Calculated properties

According to PBE, HfZr<sub>5</sub>N<sub>6</sub> [C2/m] has a V/N of 12 A^3/atom.
At the r2SCAN level, TiGe [F-43m] shows a V/N of 25 A^3/atom.
At the PET-OMat-S (machine-learned potential) level, BaMnPAs [I4/mmm] (-0.8% biaxial strain in the (110) plane) shows a V/N of 22 A^3/atom.
According to PBE, Sn<sub>2</sub>S<sub>3</sub>Te [Ima2] has a V/N of 27 A^3/atom.
At the PBE+D3(BJ) level, ZnSnAs<sub>2</sub> [R3m] shows a V/N of 25 A^3/atom. In the lab, ZnSnAs2 (I-42d) shows a volume of 25.04 Å³/atom (diffraction).
At the PBEsol level, Ge3SiO8 [C2/m] (-2.4% uniaxial strain along [100]) shows a V/N of 9 A^3/atom.
According to PET-MAD-S 1.6 (machine-learned potential), SiGe<sub>3</sub> [P-4m2] (-1% biaxial strain in the (001) plane) has a V/N of 22 A^3/atom.
At the Tersoff (force field) level, GeSi2 [P-3m1] (+1% biaxial strain in the (0001) plane) shows a V/N of 21 A^3/atom.
At the rev-vdW-DF2 level, BAs [P63/mmc] shows a V/N of 18 A^3/atom. In the lab, BAs (F-43m) shows a volume of 13.63 Å³/atom (diffraction).
According to r2SCAN, W<sub>5</sub>Mo<sub>3</sub> [P2] has a V/N of 16 A^3/atom.
According to PBEsol, HfTiN [Cmmm] (-2% biaxial strain in the (100) plane) has a V/N of 13 A^3/atom.
According to PBE, beta-Sn<sub>3</sub>N<sub>4</sub> [P6<sub>3</sub>/m] has a V/N of 17 A^3/atom.
At the PBE level, Mn<sub>2</sub>CoCuSb<sub>2</sub> [R3m] shows a V/N of 18 A^3/atom.
At the PBE level, CuPt-type InAlP<sub>2</sub> (+2.25% uniaxial strain along [11-20]) shows a V/N of 24 A^3/atom.
At the r2SCAN level, LaPt<sub>3</sub>Ga<sub>2</sub> [P6/mmm] (+2% biaxial strain in the (0001) plane) shows a V/N of 19 A^3/atom.
At the LAK level, HfN [Fm-3m] (at 9 GPa) shows a V/N of 11 A^3/atom. Measurements on HfN (Fm-3m) at ambient pressure find a volume of 11.53 Å³/atom (diffraction).